Simulation summary

We ran PBEsol on TaRuAs (F-43m) and found that its calculated smallest direct gap is 1.003 eV.

When Mo3Ni2 (No. 12) is calculated with EAM (force field) (remark: without LO-TO splitting), the highest zone-center phonon frequency is 268 cm⁻¹.

We ran PET-MAD-S 1.6 (machine-learned potential) on MoZr2N (Immm) and found that its bulk modulus is 143 GPa.

When NbNiSi (No. 139) (on the lattice of ZrNiSi) is calculated with HSEsol+SOC, the calculated band gap is 0.00 eV.

We ran rVV10 on ScSeF (No. 12) and found that its hole mass (harmonic mean over directions) is 0.756 m_e, its shear modulus (Hill average) is 25.43 GPa, its Young's modulus (Hill average) is 68.15 GPa and its Poisson's ratio (Hill average) is 0.340.

We ran optB86b-vdW on Ce2Fe3CoP4 (C222) (remark: doubtful: it includes the strain energy of another functional's geometry) and found that its formation energy is -1.03 eV per atom.

When Sn2GePb5 (No. 35) (+3% biaxial strain in the (001) plane) is calculated with HSE06, the volume is 38.4 Å³ per atom.

We ran DD-r2SCANH on rock-salt ZnO (Fm-3m) and found that its calculated smallest direct gap is 4.455 eV. Experimentally, ZnO (P63mc) has a band gap of 3.37 eV (powder, 10 K, photoluminescence).

We ran PBEsol0 on InBNP (No. 156) and found that its calculated smallest direct gap is 1.422 eV.

We ran r2SCAN+SOC on Hf2AlC (No. 160) (remark: doubtful: it includes the strain energy of another functional's geometry) and found that its formation energy is -0.77 eV per atom.

When CdTe (+2.25% shear strain between [110] and [001]) is calculated with PBEsol, the calculated band gap is 0.56 eV. Measurements on unstrained CdTe (F-43m) find a band gap of 1.44 eV.

When Cu2CdGeS2Te2 (No. 42) is calculated with r2SCAN (remark: doubtful: the gap is so narrow that the bands may be inverted), the hole mass (harmonic mean over directions) is 0.217 m_e.

We ran LDA on Ge3As4 (No. 227) and found that its density of states within about 0.4 eV of the Fermi level is 0.528 states/eV per atom, its elastic constant C11 is 68.72 GPa, its elastic constant C12 is 70.28 GPa, its elastic constant C44 is 4.67 GPa and its highest zone-centre vibration of the computed cell is 223.5 cm⁻¹.

We ran WC on KTaO3 (Pm-3m) and found that its calculated band gap is 2.12 eV. Experiment gives it a band gap of 3.5 eV (perovskite).

We ran PBEsol on RbBaSbCl6 (No. 149) and found that its bulk modulus is 11 GPa.

When In5B2PSb6 (No. 160) is calculated with r2SCAN, the density is 5.585 g/cm³, the mean distance to the nearest neighbour is 2.545 Å, the lattice constant a is 4.308 Å, the lattice constant c is 75.32 Å and the mean distance from the P site to its first shell of neighbours is 1.962 Å.